Simulation summary

Calculations on zincblende BN with rev-vdW-DF2 yield a volume per atom of 5.9 Å^3/atom. Experimentally, BN (F-43m) has a volume of 5.91 Å³/atom (diffraction).

With PBEsol, we obtain for RhCuAl2 (space group P4/mmm) a volumetric mass density of 7.013 g/cm³, a mean distance to the closest neighbouring atom of 2.567 Å, a lattice parameter a of 2.962 Å, a length of lattice vector c of 5.947 Å and a Rh-site bond length averaged over the 8 nearest neighbours of 2.571 Å.

Calculations on ZrTi2NbN4 (zirconium titanium niobium nitride) (space group P4mm) with PBEsol yield a heat of formation of -1.70 eV atom⁻¹.

Calculations on tr3-CaSi2 with PET-MAD-S 1.6 (machine-learned potential) yield a volume per atom of 22.4 Å^3/atom. Experiment gives CaSi2 (P-3m1) a volume of 22.25 Å³/atom (diffraction).

With r2SCAN, we obtain for Nb2ZrC3 (niobium zirconium carbide) (space group P-3m1) (on the lattice of Hf2ZrC3) a calculated band gap of 0.00 eV.

With PBEsol, we obtain for D022 NbAl3 (space group I4/mmm) (+2% uniaxial strain along [110]) an average Poisson strain of -0.244 %.

With GW (G0W0@PBEsol), we obtain for KLiSe (potassium lithium selenide) (space group P4/nmm) a calculated direct band gap of 4.121 eV.

With GFN1-xTB (tight binding), we obtain for 3C-SiC (+5.4% shear strain between [001] and [110]) (remark: doubtful) an electron effective mass of 0.43 m₀. In experiments on unstrained SiC (zincblende, F-43m), the electron mass is 0.31 m_e.